Computed values

BiSbSe3 (Cm) | PBE+D3(BJ) | volumetric mass density: 7.042 g/cm^3 | mean nearest-neighbour (NN) spacing: 2.724 Å | lattice parameter a: 14.65 Å | b: 4.000 Å | cell parameter along the c axis: 9.159 Å | β (conventional cell): 93.93 °
β-germanium nitride (P6_3/m), started as P63/m | PBEsol (remark: without LO-TO splitting) | ω_max(Γ): 890 1/cm; vs experiment: Ge3N4 (Fd-3m): highest zone-centre phonon = 854 cm⁻¹ (polycrystal, Raman)
ordered AlSe0.5S0.5, isolated sheet | PBE (remark: doubtful) | ionization potential: 5.93 eV
Cd2AsCl (P3m1), -1% uniaxial strain along [0001] | PW91 (remark: without LO-TO splitting) | ω_max(Γ): 203 1/cm
rhombohedral BaTiO3 (R3m), +1% biaxial strain in the (0001) plane | AM05 | average volume per atom: 13.2 Å³ per atom; vs experiment: unstrained BaTiO3 (R3m): volume = 12.83 Å³/atom (diffraction)
sodium orthoantimonate (P-43n), +2% biaxial strain in the (111) plane, other dimensions held | r²SCAN | hole effective mass (harmonic mean over directions): 3.307 m₀
Al8Te2Se5S (Pm), +4.5% uniaxial strain along [100] | PBE+D3(BJ) | lattice parameter a: 6.847 Å | b: 3.763 Å | cell parameter along the c axis: 16.39 Å | volumetric mass density: 3.531 g/cm^3 | mean nearest-neighbour (NN) spacing: 2.477 Å | min. Se–1NN distance: 2.463 Å
tin diselenide (P4_2/mnm) | PBEsol | lowest zone-centre optic mode frequency (negative when imaginary): -72.63 1/cm
chromium(III) oxide (R-3c), +1% biaxial strain in the (10-10) plane | r²SCAN | cell parameter along the c axis: 13.80 Å | volumetric mass density: 5.158 g/cm^3 | mean nearest-neighbour (NN) spacing: 1.970 Å | min. O–1NN distance: 1.970 Å | longest O bond length in the first coordination shell: 2.028 Å | relative change in the (10-10) interplanar spacing: -0.918 %; vs experiment: unstrained Cr2O3 (R-3c): density = 5.1 g/cm³; unstrained Cr2O3 (corundum, R-3c): a = 4.952, c = 13.599 Å
Ge2SSe (Pmn21), +1.2% shear strain between [100] and [001] | HSE06@PBE (remark: doubtful: the step to a band edge, which was taken from another method's bands, may not hold here) | theoretical bandgap: 1.56 eV; vs experiment: unstrained Ge2SSe (alloy, Pnma): band gap = 1.28 eV (optical absorption)
SbNiS3 (C2/m), at 4.5 GPa | rVV10 | average volume per atom: 19.0 Å³ per atom
Ni2Sn (P6_3/mmc), at 10 GPa | r²SCAN | average volume per atom: 12.9 Å³ per atom
SrScCu10 (P6/mmm) | SevenNet-0 (machine-learned potential) | average volume per atom: 15.0 Å³ per atom
platinum disulfide, isolated sheet, on the lattice of PtSe2 | PBEsol | mean nearest-neighbour (NN) spacing: 2.415 Å | thickness between the outermost atoms: 2.255 Å | S-site bond length averaged over the 3 nearest neighbours: 2.415 Å
TiO2 (Fd-3m) | PBE | average volume per atom: 24.7 Å³ per atom; vs experiment: TiO2 (P42/mnm): volume = 10.38 Å³/atom (diffraction)
CoNiAl2 (P2/m), +0.75% biaxial strain in the (010) plane | PBEsol | lattice parameter a: 4.198 Å | b: 2.677 Å | cell parameter along the c axis: 4.694 Å | volumetric mass density: 5.822 g/cm^3 | mean nearest-neighbour (NN) spacing: 2.490 Å | min. Al–1NN distance: 2.490 Å
Sn2HfGeSi2N8 (Pm), -1.6% biaxial strain in the (001) plane | LDA (remark: doubtful) | hole effective mass (harmonic mean over directions): 1.262 m₀
Ta2TiSi6 (C222) | MACE-MPA-0 (machine-learned potential) (remark: without LO-TO splitting) | ω_max(Γ): 409 1/cm
Zr2InB (P63/mmc), +4.5% shear strain between [11-20] and [1-100] | r²SCAN | density of states N(E) averaged over approximately EF ± 0.2 eV: 0.590 states/eV per atom | strain-induced change in total energy: 8.508 meV per atom | stress in shear: 2.998 GPa
Ba2CoMoO6 (Fm-3m) | r²SCAN | total magnetic moment per atom: 0.30 μ_B/atom
La2CdMnO6 (R-3) | PBE+U | ΔEf: -2.80 eV atom⁻¹
ditungsten nitride (R-3m) | PET-OMAD-S (machine-learned potential) | average volume per atom: 11.9 Å³ per atom
Ge3SSeTe (P3m1) | GLLB-SC | hole effective mass (harmonic mean over directions): 0.083 m₀
NaLiFeO2 (Cmc2_1) | PBE+U | total magnetic moment per atom: 0.80 μ_B/atom
NbW2Al6 (C222) | PBEsol | lattice parameter a: 4.872 Å | b: 8.443 Å | cell parameter along the c axis: 6.814 Å | volumetric mass density: 7.376 g/cm^3 | mean nearest-neighbour (NN) spacing: 2.642 Å
MoCo2 (Fd-3m), +2.4% biaxial strain in the (001) plane | EAM (force field) | strain-induced change in total energy: 10.08 meV per atom | average in-plane stress (tensile positive): 5.012 GPa
lanthanum yttrium oxide (R3c) | PBEsol | volumetric mass density: 5.947 g/cm^3 | mean nearest-neighbour (NN) spacing: 2.255 Å | lattice parameter a: 5.969 Å | cell parameter along the c axis: 14.98 Å | La-site bond length averaged over the 6 nearest neighbours: 2.449 Å
BaSrIn2As2 (Pm) | PBE | theoretical lowest direct bandgap: 0.827 eV
Sc2InAlO6 (R3) | HSE03 | theoretical lowest direct bandgap: 4.810 eV
SnBeS2 (P-6m2) | rVV10 | theoretical lowest direct bandgap: 1.269 eV
Al2PAs (Pm), +0.8% uniaxial strain along [010] | PBE | theoretical bandgap: 1.35 eV
cassiterite (tin dioxide), at 8 GPa | MACE-MPA-0+D3(BJ) (machine-learned potential) | average volume per atom: 11.9 Å³ per atom; vs experiment: SnO2 (P42/mnm) at ambient pressure: volume = 11.92 Å³/atom (diffraction)